{"formula": "MoW2", "sg": "#65", "xc": "vdW-DF3-opt2", "volume per atom [Å3/atom]": 15.8}
{"formula": "Ni5SiAs", "sg": "#123", "xc": "HSE06", "volume per atom [Å3/atom]": 11.5}
{"formula": "TiAu2", "sg": "P2/m", "observed": "TiAu2 (I4/mmm): volume = 16.74 Å³/atom (diffraction)", "xc": "PET-OMat-S (machine-learned potential)", "volume per atom [Å3/atom]": 17.5}
{"formula": "Ga2Hg2Sr", "sg": "#139", "xc": "HSE06", "volume per atom [Å3/atom]": 24.4}
{"formula": "ZnAgTi4", "sg": "#123", "xc": "PET-OMat-S (machine-learned potential)", "volume per atom [Å3/atom]": 16.8}
{"formula": "Zn3MgTe4", "sg": "#115", "xc": "PET-OMAD-S+D3(BJ) (machine-learned potential)", "volume per atom [Å3/atom]": 28.2}
{"formula": "Cu5Au3", "sg": "#65", "xc": "r2SCAN", "volume per atom [Å3/atom]": 13.8}
{"formula": "In4NAs3", "sg": "#156", "case": "external pressure of 1.5 GPa", "xc": "AM05", "volume per atom [Å3/atom]": 24.4}
{"formula": "hcp indium metal", "observed": "In (I4/mmm): volume = 26.02 Å³/atom (diffraction)", "xc": "SCAN", "volume per atom [Å3/atom]": 26.0}
{"formula": "Ti3Al", "sg": "I4/mmm", "observed": "Ti3Al (P63/mmc): volume = 16.72 Å³/atom (300 K, diffraction)", "xc": "LDA", "volume per atom [Å3/atom]": 15.7}
{"formula": "TaWSi2C4", "sg": "#156", "xc": "r2SCAN", "volume per atom [Å3/atom]": 11.8}
{"formula": "TiSn4S4Se6", "sg": "#156", "case": "external pressure of 2 GPa", "xc": "HSE06+D3(BJ)", "volume per atom [Å3/atom]": 21.7}
{"formula": "BaRbSb", "sg": "#194", "xc": "HSE06", "volume per atom [Å3/atom]": 41.8}
{"formula": "Zn2GeSiSb3As", "sg": "#1", "xc": "LDA", "volume per atom [Å3/atom]": 25.6}
{"formula": "Au2KRbSeS", "sg": "#38", "case": "biaxial ε∥ = -0.5%, (001) plane", "xc": "r²SCAN+SOC", "volume per atom [Å3/atom]": 30.2}
{"formula": "K4OI2", "sg": "#139", "xc": "MS-PBEl", "volume per atom [Å3/atom]": 37.9}
{"formula": "AlGa4Sb3As2", "sg": "#44", "xc": "r2SCAN", "volume per atom [Å3/atom]": 26.4}
{"formula": "AlAuTi", "sg": "#71", "xc": "EAM (force field)", "volume per atom [Å3/atom]": 18.0}
{"formula": "InB3N3P", "sg": "R3m", "xc": "PBEsol", "volume per atom [Å3/atom]": 9.5}
{"formula": "Sn3Se4Te2", "sg": "#156", "case": "external pressure of 2 GPa", "xc": "LDA", "remark": "doubtful: it relaxed to a cell whose proportions differ from the given one's by over 8%", "volume per atom [Å3/atom]": 24.8}
{"formula": "AlGaZn2Zr2", "sg": "#187", "xc": "optPBE-vdW", "volume per atom [Å3/atom]": 17.7}
{"formula": "AgCs5Cl4", "sg": "#139", "case": "-0.8% strain applied along the [001] axis", "xc": "r2SCAN", "volume per atom [Å3/atom]": 44.6}
{"formula": "SnO", "sg": "Pca21", "observed": "SnO (P4/nmm): volume = 17.48 Å³/atom (diffraction)", "xc": "rVV10", "volume per atom [Å3/atom]": 20.2}
{"formula": "InCsBr2", "sg": "#166", "case": "biaxial ε∥ = +1.5%, (0001) plane", "xc": "B1WC", "volume per atom [Å3/atom]": 40.7}